DFT results

K2PuCl6 (space group C2/m); PET-OMat-S (machine-learned potential); volume 33.9 Å³/atom; vs experimental value: volume = 31.14 Å³/atom (diffraction)
Pt2GeBi (space group Pbcm, no. 57); PBEsol; bulk modulus 131 GPa
ordered AlP0.25As0.75 (space group P3m1, no. 156); PET-OMat-S (machine-learned potential); elastic constant C44 34.90 GPa; Poisson's ratio (Hill average) 0.249; Vickers hardness (empirical estimate) 6.237 GPa; longitudinal speed of sound in a polycrystal 6.114 km/s; transverse speed of sound in a polycrystal 3.535 km/s; elastic Debye temperature 411.8 K
Ba5Sr4 (space group I4/mmm, no. 139), neutral Sr-on-Ba antisite (next to 4 Ba and 4 Sr), 27-atom cell; PBEsol; density of states within about 0.4 eV of the Fermi level 1.369 states/eV per atom
(001) TiVO4 surface (space group C2/m, no. 12), 12.3 Å film; MVS; largest spin moment on one atom 0.969 μB
LiSr3TaO6 (space group R-3c, no. 167), neutral Sr vacancy, 44-atom cell; PBEsol; mean outward shift of the defect site's first shell of neighbours 0.150 Å; largest shift of a host atom 0.679 Å
ordered Cd0.25Zn0.5Hg0.25Te (space group I-4, no. 82); HSEsol; calculated band gap 1.37 eV
magnesium silicide (space group Fm-3m, no. 225); GW (G0W0@HSE06); calculated band gap 0.61 eV; vs experimental value: band gap = 0.77 eV (cubic)
CrTa2NbC4 (space group R3m, no. 160), W-for-Nb substitution, 1 in 4; AM05; density of states within about 0.4 eV of the Fermi level 0.445 states/eV per atom; spin polarisation near the Fermi level 18.19 %; net spin moment of the cell 6.877 μB; largest spin moment on one atom 1.938 μB
Ti2WCr3 (space group P4/mmm); r2SCAN; density of states within about 0.4 eV of the Fermi level 0.902 states/eV per atom; spin polarisation near the Fermi level -67.55 %; shear modulus (Hill average) 66.83 GPa; Young's modulus (Hill average) 175.3 GPa; elastic constant C11 290.3 GPa; elastic constant C12 99.92 GPa
CoNiSi (space group Pnma); mTASK; density of states within about 0.4 eV of the Fermi level 0.729 states/eV per atom
Cd2ZnTe3 (space group P1, no. 1); HSE06; calculated widest gap near the Fermi level 1.686 eV; calculated gap between filled and empty levels 1.686 eV